rVV10+SOC gives rhombohedral NpO₂F₂ [R3̄m] a maximum atom-resolved spin moment of 0.846 Bohr magnetons and a maximum absolute local orbital moment of 0.560 Bohr magnetons.

HSE06 gives Hf3Cu4SiGe [P-6] a theoretical VBM–CBM gap of 0.00 eV.

EV93 predicts that Ta2VO6 [P42/mnm] (+1% biaxial strain in the (001) plane) (remark: not the ground state) has a net magnetization of 0.33 μB per atom.

r²SCAN gives trigonal Al₂Bi₂Se₅ [P3̄m1] (remark: doubtful: it includes the strain energy of another functional's geometry) a ΔEf of -0.49 eV atom⁻¹.

GGA-PBEsol predicts that cubic NbCu₇ [Fm3̄m] (remark: doubtful) has a net magnetization of 0.20 μB per atom.

PET-MAD-S 1.6 (machine-learned potential) gives monoclinic Ta₁₆AgAu [C2/m] a mean atomic volume of 17.9 Å³/atom.

HSE06 predicts that MgCdCoAs2O8 [P1] (-0.8% biaxial strain in the (001) plane) has a maximum atom-resolved spin moment of 2.727 Bohr magnetons.

LDA gives tetragonal Pb₅Ge₃O₈ [I4mm] a theoretical VBM–CBM gap of 0.96 eV.

PET-OMat-S (machine-learned potential) gives Ta2VSiC4 [P3m1] an elastic constant C44 of 39.25 GPa, a Poisson's ratio (Voigt–Reuss–Hill average) of 0.365, a polycrystalline longitudinal elastic wave velocity vl of 5.777 km s⁻¹, a S-wave velocity of the polycrystalline material of 2.665 km s⁻¹ and a Debye temperature from elastic constants of 383.7 K.

HSE06 gives triclinic Zn₂HgS₃ [P1] a length of lattice vector a of 3.864 angstrom, a b-axis length of 6.880 angstrom, a c-axis lattice parameter of 9.681 angstrom, a ρ of 5.972 g cm⁻³ and a mean distance to the closest neighbouring atom of 2.366 angstrom.

vdW-DF-cx gives monoclinic ZrTeS₄ [P2/m] (remark: doubtful) a directionally averaged hole effective mass (harmonic mean) of 0.281 m_0.

revTPSS predicts that rhombohedral Au₂RuBr₆ [R3̄] (remark: doubtful: it includes the strain energy of another functional's geometry) has a ΔEf of -0.08 eV atom⁻¹.

evGW0@PBEsol gives B2Br3I3 [P-6] (at 1 GPa) a theoretical VBM–CBM gap of 4.62 eV.

GGA-PBEsol predicts that PtPd2Ni4 [R3m] (spins ferromagnetic) has a length of lattice vector a of 2.639 angstrom, a c-axis lattice parameter of 43.54 angstrom, a ρ of 12.19 g cm⁻³ and a mean distance to the closest neighbouring atom of 2.542 angstrom.

GGA-PBEsol predicts that Sr2PtCoSi2 [P-4m2] (-1.6% biaxial strain in the (001) plane) has an electronic DOS in a window of about ±0.2 eV centered on the Fermi energy of 0.394 states/eV per atom, a strain energy of 4.675 meV atom⁻¹ and an avg. in-plane stress (+ = tension) of -2.145 GPa.

HSE06 gives tetragonal LaIr₂Zn₂ [I4/mmm] a ΔEf of -0.51 eV atom⁻¹.

HSE06+D3 predicts that orthorhombic C₄H₆N₂S₂Si [Pmmn] has a theoretical direct band gap of 4.845 eV.

TASK predicts that SrSbO3 [C2/m] has a theoretical direct band gap of 2.415 eV.

GGA-PBEsol gives cubic Ti₃IrN [Pm3̄m] a Poisson's ratio (Voigt–Reuss–Hill average) of 0.317, a polycrystalline longitudinal elastic wave velocity vl of 6.356 km s⁻¹, a S-wave velocity of the polycrystalline material of 3.292 km s⁻¹ and a Debye temperature from elastic constants of 464.3 K.

r²SCAN+D3(BJ) gives monoclinic Mg₃Y₂LuN₃O₃ [C2/m] a theoretical direct band gap of 1.435 eV.

LDA gives α-N [Pa3̄] a mean atomic volume of 17.2 Å³/atom.

r²SCAN+D3(BJ) gives trigonal ordered GaTe₀.₁₂₅Se₀.₅S₀.₃₇₅ [P3m1] (-2.4% biaxial strain in the (0001) plane) a strain energy of 12.13 meV atom⁻¹ and an avg. in-plane stress (+ = tension) of -3.406 GPa.

r²SCAN predicts that monoclinic HfZn₃AlGa₂ [C2/m] (C2/m order with 33% unlike pairs) has a ρ of 7.237 g cm⁻³, a mean distance to the closest neighbouring atom of 2.747 angstrom, a length of lattice vector a of 9.937 angstrom, a b-axis length of 5.509 angstrom, a c-axis lattice parameter of 9.583 angstrom and a conventional unit cell angle β of 108.8 deg.

LDA predicts that beta-cristobalite SiO2 [I-42d] (+6.75% shear strain between [100] and [001]) has a theoretical direct band gap of 5.544 eV. As measured, unstrained SiO2 (P42/mnm) has an optical gap of 8.75 eV (single crystal, 290 K, optical absorption threshold).